Computed values

When GaAl5P4As2 [Cm] is calculated with B3LYP, the computed widest band gap in the vicinity of the Fermi level is 2.954 eV and the computed E<sub>gap</sub> (HOMO-LUMO) is 2.954 eV.
When tetragonal Cu1 N2 P1 [I-42d] is calculated with HSE, the computed widest band gap in the vicinity of the Fermi level is 3.316 eV and the computed E<sub>gap</sub> (HOMO-LUMO) is 3.316 eV.
We ran HSE on tetragonal ordered Ba<sub>0.75</sub>Ca<sub>0.25</sub>F<sub>2</sub> [I4/mmm] and found that its computed widest band gap in the vicinity of the Fermi level is 8.532 eV and its computed E<sub>gap</sub> (HOMO-LUMO) is 8.532 eV.
We ran TM on chalcopyrite copper aluminum selenide and found that its computed widest band gap in the vicinity of the Fermi level is 1.257 eV and its computed E<sub>gap</sub> (HOMO-LUMO) is 1.257 eV. In experiments on it, the band gap is 2.7 eV.
When triclinic As1 Ga2 In5 P6 [P1] is calculated with HSE, the computed widest band gap in the vicinity of the Fermi level is 1.499 eV and the computed E<sub>gap</sub> (HOMO-LUMO) is 1.499 eV.
When a substitutional Pb impurity at the Zr site in monoclinic zirconium trisulphide [P2<sub>1</sub>/m] (on 1 of 8 sublattice sites) is calculated with HSE06+D3(BJ) (remark: doubtful), the computed widest band gap in the vicinity of the Fermi level is 0.853 eV. In experiments on undoped ZrS3 (P21/m), the band gap is 2.0 eV (roughly, at an unstated temperature).
When a neutral Ga vacancy (4-fold site) in monoclinic digallium tetraiodide [C2] (48 atoms/cell) is calculated with HSE, the computed widest band gap in the vicinity of the Fermi level is 1.061 eV, the computed E<sub>gap</sub> (HOMO-LUMO) is 1.061 eV, the M<sub>tot</sub> per cell is 1 μB and the largest on-site spin moment is 0.314 μB.
We ran optB88-vdW on monoclinic ordered AlAs<sub>0.4</sub>Sb<sub>0.6</sub> [Cm] and found that its computed widest band gap in the vicinity of the Fermi level is 0.986 eV and its computed E<sub>gap</sub> (HOMO-LUMO) is 0.986 eV.